Simulation summary

optB88-vdW predicts that a 2D form of orthorhombic boron nitride (Fmm2, No. 42) (N = 5 layers) has a cleavage energy of 0.46 J/m². SevenNet-0+D3(BJ) (machine-learned potential) gives a neutral missing oxygen atom (v_O) (3-fold site) in orthorhombic Ti3N2O3 (Cmcm, No. 63) (48-atom supercell, elemental reference states) a formation energy E_f of 5.00 eV. PBE predicts that S (P4/mmm) has a cell length a of 2.606 Å, a c-axis lattice parameter of 2.538 Å, a crystal density of 3.089 g/cc, a mean nearest-neighbour distance of 2.538 Å and an average nearest-neighbor distance around S (CN = 6) of 2.583 Å. As measured, S (rhombic α, Fddd) has a density of 2.07 g/cm³ (293 K). revPBE predicts that a neutral Al interstitial in PdNiAl3 (P3m1) (30-atom cell) has a D(E) averaged from about 0.4 eV below to about 0.4 eV above E_F of 0.229 states/eV per atom. MACE-MPA-0 (machine-learned potential) gives the (10-11) PbSb2O6-type strontium metaantimonate surface (film thickness 14.0 Å) an E_surf of 0.88 J/m². PBEsol gives silver on the hafnium site (Ag_Hf) in orthorhombic TiHf2O6 (C222, No. 21) (x_Ag = 12.5%) a net spin magnetization integrated over the cell of 1 μ_B and a largest atomic spin magnetic moment of 0.173 μ_B. PBEsol predicts that Al substituting for Ge (site 6 of 7) in SiMo4Ge7 (Pm) (7.14% Al) has a D(E) averaged from about 0.4 eV below to about 0.4 eV above E_F of 0.194 states/eV per atom. r2SCAN gives the (0001) hcp cobalt metal surface (P63/mmc, No. 194) (film thickness 10.1 Å) a D(E) averaged from about 0.2 eV below to about 0.2 eV above E_F of 0.813 states/eV per atom, a spin polarization ratio near the Fermi energy of -68.41 % and a largest atomic spin magnetic moment of 1.999 μ_B. r2SCAN predicts that the (110) ferroelectric sodium nitrite surface (film thickness 15.2 Å) has a mean nearest-neighbour distance of 1.549 Å, a slab thickness between the outermost nuclei of 12.72 Å and a minimum interatomic distance of 1.257 Å. LDA gives the (110) cubic Li2AuGa surface (F-43m, No. 216) (film thickness 4.4 Å) (remark: doubtful) an E_vac − E_F of 3.32 eV. PBE predicts that a thin film exposing the (110) face of SrAg2 (thickness ≈ 8 Å, Li substituted for the outermost Ag) has a mean nearest-neighbour distance of 2.951 Å, a vertical distance between the top and bottom atoms of 7.700 Å and a nearest-neighbour distance from a substitution site to the rest of the slab of 2.752 Å. r2SCAN predicts that Se substituting for P in In3P2As (P-3m1) (1 in 8) has a D(E) averaged from about 0.4 eV below to about 0.4 eV above E_F of 0.376 states/eV per atom. PBE gives a neutral cadmium antisite on the tellurium site (Cd_Te) (next to 1 Cd and 3 Hg) in trigonal ordered Cd0.5Hg0.5Te (P3m1, No. 156) (36-atom supercell, elemental reference states) (remark: doubtful: it includes the strain energy of another functional's geometry) a formation energy E_f of 1.83 eV. r2SCAN predicts that the (11-20) hexagonal NaBeAs surface (P63/mmc, No. 194) (film thickness 9.6 Å) has a conduction band minimum below the vacuum level of 2.82 eV. PBE gives indium on the platinum site (In_Pt) in rhombohedral CdPtF6 (R-3, No. 148) (site fraction 1/4) a net spin magnetization integrated over the cell of 1 μ_B and a largest atomic spin magnetic moment of 0.172 μ_B. revTPSS predicts that TaNbP4 (Cm) has a computed E_gap of 0.00 eV. PBE predicts that Sn substituting for Al in NaAlSi (P4/nmm) (1 in 8) has a D(E) averaged from about 0.4 eV below to about 0.4 eV above E_F of 0.169 states/eV per atom. HSE06 gives the (100) surface of SnSi2 (C2/m) (12.3 Å film, hydrogen-capped) a conduction band minimum below the vacuum level of 3.58 eV. r²SCAN+SOC gives rhombohedral PbCdTe2 (R-3m, No. 166) (remark: doubtful) a D(E) averaged from about 0.4 eV below to about 0.4 eV above E_F of 0.102 states/eV per atom. PBEsol gives a (001) slab of stolzite (lead tungsten oxide) (film thickness 11.9 Å) an ionization energy of 7.09 eV. PBE gives the (010) monoclinic GST225 surface (Cm, No. 8) (film thickness 9.2 Å) a mean nearest-neighbour distance of 2.817 Å, a slab thickness between the outermost nuclei of 6.763 Å and a minimum interatomic distance of 2.708 Å. r2SCAN gives beta-thorium chloride an atomic volume of 27.7 Å3/atom. When it is measured, the volume is 26.98 Å³/atom (diffraction). PBEsol predicts that a neutral missing phosphorus atom (v_P) (next to 2 Al and 2 In) in orthorhombic InAl2P3 (Imm2, No. 44) (periodic cell with 30 atoms) (remark: doubtful) has a net spin magnetization integrated over the cell of 0.998 μ_B. r2SCAN predicts that the (11-20) hexagonal PdNi surface (P-6m2, No. 187) (film thickness 5.3 Å) has an E_vac − E_F of 4.59 eV.